{"compound": "Y4Hf3O12", "space_group": "P-1", "method": "DD-r²SCANH with spin-orbit coupling", "lowest direct band-to-band transition energy minus band gap in DD-r2SCANH [eV]": 0.02}
{"compound": "SrO2", "space_group": "I4/mmm", "method": "DFT (r2SCAN)", "high-frequency dielectric constant ε∞ (r2SCAN)": 3.10}
{"compound": "monoclinic Fr₂CdSnPo₄", "space_group": "C2, No. 5", "method": "r²SCAN+rVV10", "V/N [A^3/atom]": 45}
{"compound": "cubic Cr₃RhN", "space_group": "Pm3̄m, No. 221", "method": "DFT-PBE", "formation enthalpy [eV per atom]": -0.3}
{"compound": "CdPbPo2", "space_group": "P212121", "method": "r²SCAN+rVV10", "shear modulus of elasticity [GPa]": 14, "Young's modulus E [GPa]": 35}
{"compound": "Tm3Ni7B2", "space_group": "R-3m", "method": "DFT-PBE", "remark": "4f moments left out", "net magnetic moment μ [μB/atom]": 0.0}
{"compound": "GdThAsO2", "space_group": "Cmce", "method": "DFT (r2SCAN)", "formation enthalpy [eV per atom]": -3.1}
{"compound": "tetragonal MnFeO₂", "space_group": "P4/mmm, No. 123", "method": "r²SCAN+U", "density ρ [g/cm3]": 5.60}
{"compound": "monoclinic P₃N₃Br₆", "space_group": "Cm, No. 8", "method": "r²SCAN+D4", "theoretical direct band gap [eV]": 3.52}
{"compound": "tetragonal EuBe₂Ge₂", "space_group": "P4/nmm, No. 129", "method": "DFT (r2SCAN)", "maximum on-site magnetic moment [μB]": 6.74, "saturation magnetic polarisation Js [T]": 0.97, "magnitude of the spin polarization at the Fermi level [%]": 57, "energy advantage of parallel spin alignment over the best alternative arrangement [meV per magnetic atom]": 0.0}
{"compound": "AuPS4", "space_group": "P42/mcm", "measured": "AuPS4 (P-1): volume 26.50 Å³/atom (diffraction)", "method": "DFT-PBE", "V/N [A^3/atom]": 42}
{"compound": "orthorhombic ReFeP", "space_group": "Pnma, No. 62", "method": "DFT (r2SCAN)", "theoretical E_gap [eV]": 0.0}
{"compound": "monoclinic Y₃Ni₂Zn₂Si₄", "space_group": "C2/m, No. 12", "method": "DFT (r2SCAN)", "formation enthalpy [eV per atom]": -0.8}
{"compound": "rhombohedral RbLuSe₂", "space_group": "R3̄m, No. 166", "method": "hybrid DFT (HSE06)", "theoretical E_gap [eV]": 2.8}
{"compound": "cubic Li₃Hg", "space_group": "Pm3̄m, No. 221", "method": "DFT (r2SCAN)", "formation enthalpy [eV per atom]": -0.3}
{"compound": "Ni6Fe3Si3O16", "space_group": "Cm", "method": "DFT (r2SCAN)", "net magnetic moment μ [μB/atom]": 0.0}
{"compound": "Li2BaSnS4", "space_group": "I-42m", "method": "vdW-DF-cx", "formation enthalpy [eV per atom]": -1.3}
{"compound": "NaFe2O3", "space_group": "C2", "method": "r²SCAN+U", "density ρ [g/cm3]": 4.78, "energy above the convex hull of competing phases [meV per atom]": 32}
{"compound": "triclinic AgAs₂P₂Br", "space_group": "P1̄, No. 2", "method": "hybrid DFT (HSE06)", "theoretical direct band gap [eV]": 1.33}
{"compound": "tetragonal NaMnO₂", "space_group": "I4₁/amd, No. 141", "measured": "NaMnO2 (C2/m): volume 10.70 Å³/atom (diffraction)", "method": "hybrid DFT (HSE06)", "V/N [A^3/atom]": 11}
{"compound": "orthorhombic TaNiBe", "space_group": "Cmcm, No. 63", "method": "DFT (r2SCAN)", "maximum on-site magnetic moment [μB]": 0.35, "saturation magnetic polarisation Js [T]": 0.25, "magnitude of the spin polarization at the Fermi level [%]": 22, "energy advantage of parallel spin alignment over the best alternative arrangement [meV per magnetic atom]": 4.8}
{"compound": "monoclinic SrGe₂S₅", "space_group": "Cm, No. 8", "method": "DFT (r2SCAN)", "net magnetic moment μ [μB/atom]": 0.0}
{"compound": "rhombohedral CaMgO₂", "space_group": "R3̄m, No. 166", "method": "r²SCAN+rVV10", "formation enthalpy [eV per atom]": -3.1}
{"compound": "tetragonal BaCe₂ZnS₅", "space_group": "I4/mcm, No. 140", "method": "DFT (r2SCAN)", "remark": "the magnetic order is undecided", "maximum on-site magnetic moment [μB]": 0.98, "saturation magnetic polarisation Js [T]": 0.11, "energy advantage of parallel spin alignment over the best alternative arrangement [meV per magnetic atom]": 1}
{"compound": "cubic La₂BeCrO₆", "space_group": "Fm3̄m, No. 225", "method": "DFT (r2SCAN)", "V/N [A^3/atom]": 11}
{"compound": "rhombohedral La₅OsS₃Cl", "space_group": "R3m, No. 160", "method": "DFT (r2SCAN)", "net magnetic moment μ [μB/atom]": 0.0}
{"compound": "trigonal Li₆AsF₃", "space_group": "P3̄, No. 147", "method": "hybrid DFT (HSE06)", "theoretical E_gap [eV]": 1.6}
{"compound": "trigonal SrMnIrO₆", "space_group": "P312, No. 149", "system": "transition: Néel", "method": "PBE force theorem, mean field", "Néel temperature in the mean-field approximation (force theorem) [K]": 603}
{"compound": "rhombohedral Ca₆Cu₂Sn₂Se₉", "space_group": "R3̄m, No. 166", "method": "DFT (r2SCAN)", "net magnetic moment μ [μB/atom]": 0.0}
{"compound": "cubic ReTeS", "space_group": "F4̄3m, No. 216", "measured": "volume 21.11 Å³/atom (296 K, diffraction)", "method": "DFT-PBE", "V/N [A^3/atom]": 22}
{"compound": "NiAs-type NiBi", "method": "DFT-PBEsol", "V/N [A^3/atom]": 19}
{"compound": "tetragonal K₂PdCl₄", "space_group": "P4/mmm, No. 123", "measured": "density 2.67 g/cm³ (298 K)", "method": "r²SCAN+rVV10", "density ρ [g/cm3]": 2.76, "energy above the convex hull of competing phases [meV per atom]": -47, "cohesive energy [eV per atom]": 3.31}